Calculations on PrAlO3 (R-3c) with the Bethe-Salpeter equation (on r2SCAN's bands) yield a BSE binding energy of the lowest singlet exciton of 0.339 eV, an energy of the lowest singlet exciton relative to the lowest triplet of 21.7 meV and an energy of the first non-dark singlet exciton relative to the lowest singlet of 298 meV.

With r2SCAN, with independent particles, we obtain for AuMg2Sr (Cmcm) an extinction coefficient κ of the film at a wavelength of 193 nm of 1.18, a refractive index n of the film at 193 nm of 0.88 and a layer thickness d (OD = 3, λ = 193 nm) of 96 nm.

With r2SCAN meta-GGA, we obtain for Mo6SmS8 (R-3) a bulk elastic modulus of 94 GPa.

Calculations on the (20-1) facet of Al2Y2Ge3 (C2/m) with r2SCAN meta-GGA yield an E_vac − E_F of 4.05 eV.

With r2SCAN meta-GGA, we obtain for the (10-1) facet of Cd2K3SbO6 (C2/m) an ionization potential of 4.15 eV.

With HSE06 hybrid DFT, we obtain for Ga2SiO5 (Pnnm) a theoretical VBM–CBM gap of 5.41 eV.

With r2SCAN meta-GGA, we obtain for the (123) surface of Be2PbSiAs4 (I-4) a γ_surf of 0.81 J/m².

With Boltzmann equation in r2SCAN, we obtain for YScO4 (Cm) a proportion of κ_L due to wave-like phonon tunnelling at 300 K (Boltzmann equation, r2SCAN) of 1.82 %, a max/min LTC anisotropy at 300 K (DFT-r2SCAN + BTE) of 1.24, a lattice thermal conductivity along the least conductive direction at 300 K (BTE, r2SCAN) of 11.11 W/(m K), an average phonon linewidth-to-frequency ratio at 300 K from the Boltzmann transport equation with r2SCAN of 1.57 % and a r2SCAN direction-averaged lattice thermal conductivity κ_L at 300 K of 12.3 W/(m K).

Calculations on delafossite cuprous ferrite (double counting: following, bands: pbesol, kelvin: 600) with PBEsol+DMFT at 600 K, paramagnetic yield a PM-state E_gap (DMFT) of 2.7 eV, a largest PM-state long-lived site magnetic moment along one axis calculated with DMFT of 4.74 Bohr magnetons and a maximum DMFT instantaneous local moment √⟨m_z²⟩ of 4.76 Bohr magnetons. As measured, CuFeO2 (R-3m) has a band gap of 1.15 eV (optical).

Calculations on magnesium germanium phosphide (I-42d) with AMSET without the carriers' screening of phonons (r2SCAN's bands fitted to HSE06's, with spin-orbit coupling) yield a relative contribution of polar optical phonons to electron scattering in the pure crystal at 900 K of 92 %, a thermoelectric power factor (PF) anisotropy ratio, best/worst axis, with electron doping optimised for the best axis (AMSET, T = 900 K) of 1.3, a maximum n-type power factor along the best axis at 900 K (AMSET) of 41.6 μW/(cm K²), an electron conductivity σ_n at 900 K (10¹⁹ electrons/cm³, AMSET) of 69 S/cm and a μ_n from AMSET at 900 K and 10¹⁹ electrons/cm³ of 43 cm2/V·s.

With DFT (PBEsol), we obtain for the (10-11) facet of kotulskite (palladium monotelluride) an E_vac − E_F of 4.69 eV.

Calculations on In3CsO5 (Pnma) with r2SCAN meta-GGA yield a bulk elastic modulus of 88 GPa.

Calculations on Mn2MoB4 (Immm) with r2SCAN meta-GGA yield a maximum local magnetic moment of 2.21 Bohr magnetons, a saturation magnetic polarisation J_s of 0.83 T, an unsigned degree of spin polarisation at E_F of 23 % and a magnetic energy difference ΔE = E_other − E_FM (lowest-energy other order) of 13 meV per magnetic atom.

With HSE06 hybrid DFT, we obtain for Hg3In2Se6 (R3) a theoretical VBM–CBM gap of 0.95 eV.

With HSE06 hybrid DFT, we obtain for Ta2RuO7F (Cmmm) a theoretical VBM–CBM gap of 1.84 eV.

Calculations on Na3AgS2 (R-3c) (temperature: 300) with r2SCAN meta-GGA yield a κ_L,c(300 K) from DFT (r2SCAN) + phonon BTE of 2.76 W/(m K) and a lattice thermal conductivity enhancement on isotopic purification at 300 K (r2SCAN) of 0.2 %.

With HSEsol, we obtain for Zn3HgSe4 (Pmn21) a theoretical minimum direct band gap of 1.61 eV, a theoretical SOC-corrected band gap of 1.49 eV, a D_calc of 6.24 g cm⁻³ and a signed distance to the hull of all other phases (positive above) of 8 meV atom⁻¹.

Calculations on SnAu3As7 (P21/m) with HSE06 hybrid DFT yield a theoretical VBM–CBM gap of 0.00 eV.

Calculations on the (010) facet of MgAg2GeO4 (Pc) with r2SCAN meta-GGA yield a γ_surf of 0.78 J/m².

With r2SCAN meta-GGA, we obtain for the (100) facet of In3HgIr (Pm-3m) an E_vac − E_F of 4.15 eV.

With r2SCAN meta-GGA, we obtain for Ru2B3 (P63/mmc) a λ⟨ω²⟩ (r2SCAN, with any SOC correction) of 302 meV² and a logarithmically averaged phonon energy ħω_log of 36.7 meV.

With r2SCAN meta-GGA, we obtain for In4Sc2O9 (P-3c1) a formation enthalpy of -2.48 eV/atom.

Calculations on InLuO3 (Ibca) with PBE0 yield a theoretical minimum direct band gap of 4.31 eV, a D_calc of 8.27 g cm⁻³ and a signed distance to the hull of all other phases (positive above) of 27 meV atom⁻¹. When InLuO3 (P63cm) is measured, the density is 8.3 g/cm³.

With r2SCAN+rVV10, we obtain for BeCdPb2As4 (I-42m) a V/N of 26.1 Å^3/atom.